First-principles data

formula	space group	case	experiment	functional	remark	result
GeO4Ti	Cmmm	cell parameters taken from SnGeO4	-	HSE06 hybrid DFT	-	calculated band gap 2.15 eV
CoFe	Imma	initial space group C2/m	Fe0.5Co0.5 (alloy): ordered moment = 2.9 μB (for Fe, neutron diffraction)	DFT (PBE)	-	density of states at the Fermi level 0.659 states/eV per atom; mean Fermi velocity 3.824 10⁵ m/s; spin polarisation near the Fermi level -57.77 %; largest spin moment on one atom 2.701 μB; energy relative to the Imma structure -0.07 meV/atom
ordered Hf0.5Zr0.25Ti0.25N	Cm	-	-	DFT (PBE)	-	density of states within about 0.2 eV of the Fermi level 0.357 states/eV per atom
B4 OZn	-	-	volume = 11.80 Å³/atom (diffraction)	DFT (PBE)	-	volume 12.3 Å³/atom
SnTe4W	P3m1	-	-	r2SCAN+rVV10	-	density 7.651 g/cm³; mean distance to the nearest neighbour 2.835 Å; lattice constant a 3.856 Å; lattice constant c 13.70 Å; mean distance from the Te site to its 3 nearest neighbours 2.835 Å
ordered Hf0.25Zr0.75O2	I-42m	-	-	DFT (PBE)	-	calculated smallest direct gap 4.261 eV
AsCsFe2Si	I4mm	NM calculation	-	DFT (PBEsol)	-	lattice constant a 3.973 Å; lattice constant c 13.84 Å; density 5.286 g/cm³; mean distance to the nearest neighbour 2.518 Å
NdVO3	Pm-3m	-	volume = 11.77 Å³/atom (diffraction)	DFT (PBEsol)	-	volume 11.0 Å³/atom
TiSi	Cmmm	-2.4% uniaxial strain along [001], other dimensions held	-	DFT-LDA	doubtful	energy relative to the unstrained cell 6.970 meV/atom
GeN4Si2	Pm	-	-	GFN1-xTB (tight binding)	doubtful	electron effective mass 1.32 m_e
GaMn6Sn	P-6m2	NM calculation	-	DFT-LDA	-	density of states within about 0.2 eV of the Fermi level 2.208 states/eV per atom
CdZnW2O8	P2	-	-	DFT (PBE)	-	calculated band gap 2.97 eV